* D022 TaAl3 (space group I4/mmm), +2% uniaxial strain along [001], other dimensions held: DFT (LDA) electronic density of states near the Fermi level (within about 0.2 eV) 0.157 states/eV per atom, average Fermi velocity 3.554 10⁵ m/s, E_strained − E_unstrained 5.475 meV atom⁻¹, uniaxial stress (tension positive) 5.670 GPa
* Hf2CGe (space group Imm2), keeping the Hf2CSi lattice: DFT-PBEsol electronic density of states near the Fermi level (within about 0.2 eV) 0.665 states/eV per atom, average Fermi velocity 3.511 10⁵ m/s
* Co3Ge2 (space group P-6m2): DFT-PBE electronic density of states near the Fermi level (within about 0.2 eV) 0.857 states/eV per atom, spin polarization near the Fermi level -27.08 %, highest spin magnetic moment among all atomic sites 0.847 μB
* PdAgSi2 (space group Cmcm): DFT-r2SCAN electronic density of states near the Fermi level (within about 0.2 eV) 0.367 states/eV per atom
* NbLiNCl (space group P-6m2), +0.8% biaxial strain parallel to (0001): PBE+D3(BJ) electronic density of states near the Fermi level (within about 0.2 eV) 0.554 states/eV per atom, E_strained − E_unstrained 1.790 meV atom⁻¹, average in-plane stress (tensile positive) 2.771 GPa
* Al2Zr3Hf3N2 (space group Amm2), +2.4% biaxial strain parallel to (100): DFT-PBEsol electronic density of states near the Fermi level (within about 0.2 eV) 0.529 states/eV per atom, E_strained − E_unstrained 16.01 meV atom⁻¹, average in-plane stress (tensile positive) 6.302 GPa
* 211 MAX phase AlNb2C: DFT-PBE electronic density of states near the Fermi level (within about 0.2 eV) 0.410 states/eV per atom
* WNbC (space group P3m1): DFT-PBEsol electronic density of states near the Fermi level (within about 0.2 eV) 0.357 states/eV per atom, average Fermi velocity 6.349 10⁵ m/s
* 1T-TaS2 (space group P-3m1), at 8 GPa: PBE+D3(BJ) electronic density of states near the Fermi level (within about 0.2 eV) 0.404 states/eV per atom, average Fermi velocity 6.404 10⁵ m/s, Drude ħω_p (rms average over x, y and z) 5.341 eV, ab-plane unscreened plasma frequency 5.995 eV, bare c-axis plasma frequency ω_p,c 3.704 eV, direction-averaged ρλ 11.71 10⁻¹⁶ Ω m² [observed: TaS2 (P63/mmc): plasma energy 2.98 eV (roughly, in the basal plane, from the integrated optical conductivity, on a single crystal); TaS2 (P63/mmc) at ambient pressure: plasma energy 2.98 eV (single crystal, in the basal plane, in-plane reflectivity)]
* Ir6GeAs (space group R-3m): revPBE electronic density of states near the Fermi level (within about 0.2 eV) 0.793 states/eV per atom
* PdRu (space group P4/mmm): DFT-r2SCAN electronic density of states near the Fermi level (within about 0.2 eV) 1.429 states/eV per atom, average Fermi velocity 4.192 10⁵ m/s
* manganese (Mn) (space group Im-3m): DFT-PBE (remark: not the ground state) electronic density of states near the Fermi level (within about 0.2 eV) 2.038 states/eV per atom, average Fermi velocity 2.646 10⁵ m/s, spin polarization near the Fermi level 51.03 %, G_VRH 54.23 GPa, Young's modulus (Voigt–Reuss–Hill average) 151.8 GPa, c11 262.2 GPa [observed: Mn (I-43m): shear modulus 80 GPa, Young's modulus 200 GPa (293 K)]